At the PBE level, ScBiAl$_2$O$_6$ (space group R3) (+1% equibiaxial strain in (0001)) shows a mean atomic volume of 10.9 Å^3/atom.

At the rVV10 level, Pb$_3$SeO$_6$ (space group Cmcm) (constrained to the Pb$_3$SO$_6$ lattice) shows an electron effective mass m* of 0.48 mₑ.

According to SevenNet-l3i5 (machine-learned potential), ScLaO$_3$ (space group R32) has a VRH shear modulus G of 49.81 GPa, a Young's modulus (Voigt–Reuss–Hill average) of 132.4 GPa, an elastic constant C$_{11}$ of 236.4 GPa, an elastic constant C$_{12}$ of 130.2 GPa, an elastic constant C$_{13}$ of 83.94 GPa and an elastic constant C$_{33}$ of 147.0 GPa.

According to SevenNet-l3i5 (machine-learned potential), L12 ScGa$_3$ has a VRH shear modulus G of 19.31 GPa, a Young's modulus (Voigt–Reuss–Hill average) of 52.86 GPa, an elastic constant C$_{11}$ of 95.10 GPa, an elastic constant C$_{12}$ of 52.99 GPa, an elastic constant C$_{44}$ of 18.23 GPa and a ν$_H$ of 0.369.

At the SevenNet-0 (machine-learned potential) level, MgTa$_2$O$_6$ (space group P$\bar{4}$2$_1$m) shows a ΔH$_f$ of -2.88 eV/atom.

According to LDA, Sr$_2$HfTiO$_6$ (space group Amm2) (+1.5% equibiaxial strain in (001), other strain components zero) has a ΔE vs. the undeformed cell of 6.865 meV per atom and a ⟨σ$_∥$⟩ (tension positive) of 5.922 GPa.

At the rev-vdW-DF2 level, MoSn$_2$S$_6$ (space group C2/m) shows an a-axis lattice constant of 13.03 Å, a lattice parameter b of 3.531 Å, a length of lattice vector c of 8.575 Å, a mass density of 4.508 g/cm^3, an average nearest-neighbor distance ⟨d$_{NN}$⟩ of 2.485 Å and a conventional-cell β of 101.0 °.

According to PET-MAD-S 1.6 (machine-learned potential), Sn$_3$ZnS$_2$Se$_2$ (space group I4/mmm) has a mean atomic volume of 24.0 Å^3/atom.

At the PBE level, a 2D sheet of ordered Ge$_{0.5}$Sn$_{0.5}$I$_2$ (biaxial strain ε$_∥$ = -1.5%) shows an electron effective mass m* of 0.25 mₑ.

At the r2SCAN level, PdAu (space group R-3m) shows a mean Fermi velocity ⟨v$_F$⟩ of 5.403 10⁵ m/s.

At the r2SCAN level, beta-Si$_3$N$_4$ (remark: doubtful: it includes the strain energy of another functional's geometry) shows a ΔH$_f$ of -1.27 eV/atom. In experiments on it, the formation enthalpy is -828 kJ/mol (powder, 298.15 K, fluorine combustion calorimetry).

According to r2SCAN, Mo$_2$NbCN$_2$ (space group P3m1) (constrained to the Ta$_2$NbCN$_2$ lattice) has a DOS near E$_F$ (about ±0.2 eV) of 0.334 states/eV per atom.

According to rigid-ion Morse (force field), α-LiAlO$_2$ ([0001] axis strained by +1%, remaining dimensions unchanged) has a ΔE vs. the undeformed cell of 0.665 meV per atom and a uniaxial normal stress (compression negative) of 2.653 GPa.

At the r²SCAN+D3(BJ) level, alpha-Bi$_2$SeO$_5$ (space group Aem2) (-4.5% equibiaxial strain in (100), other strain components zero) (remark: doubtful) shows a directionally averaged hole effective mass (harmonic mean) of 2.395 mₑ.

At the MACE-MPA-0 (machine-learned potential) level, TaSbO5 (space group Pm) (+3.6% uniaxial strain along [010], other dimensions held) (remark: doubtful) shows a ΔE vs. the undeformed cell of 30.50 meV per atom and a uniaxial normal stress (compression negative) of 17.80 GPa.

At the PBEsol level, SmLaRh2Ni2 (space group Imm2) (on the lattice of SmLaRh2Pt2) shows a DOS near E$_F$ (about ±0.2 eV) of 2.271 states/eV per atom, a spin polarization P close to the Fermi level of 73.11 % and a maximum local spin moment of 5.409 μ_B.

According to GW (G0W0@LDA), 2H-WTe2 (space group P63/mmc) has a theoretical energy gap of 1.18 eV. In the lab, WTe2 (1T' monolayer, Pmn21) shows a band gap of 0.06 eV (monolayer, film, ARPES).

According to PW91, NiCuAl$_2$ (space group P4/mmm) (+3.6% equibiaxial strain in (001), other strain components zero) has a lowest zone-center optical phonon frequency (negative if imaginary) of 119.5 cm-1.

At the rSCAN level, ordered Hf$_{0.5}$Zr$_{0.5}$N (space group Cm) (remark: doubtful: it includes the strain energy of another functional's geometry) shows a ΔH$_f$ of -2.01 eV/atom.

According to PBE0, KF (space group Fm$\bar{3}$m) (+1.2% equibiaxial strain in (111)) has a theoretical energy gap of 8.66 eV. When unstrained KF (rocksalt, Fm-3m) is measured, the band gap is 10.7 eV.

At the LDA level, SnHgTiTe$_4$ (space group R3m) shows a net magnetization of 0.05 Bohr magnetons per atom.

At the PBE level, MgGeO$_2$ (space group Pm) shows an electron effective mass m* of 0.71 mₑ.

According to PBE, ZnCdAsCl (space group P$\bar{6}$m2) has a theoretical energy gap of 0.00 eV.

According to MACE-MPA-0+D3(BJ) (machine-learned potential), ferroelectric NaNO$_2$ has a lowest zone-center optical phonon frequency (negative if imaginary) of 137.6 cm-1.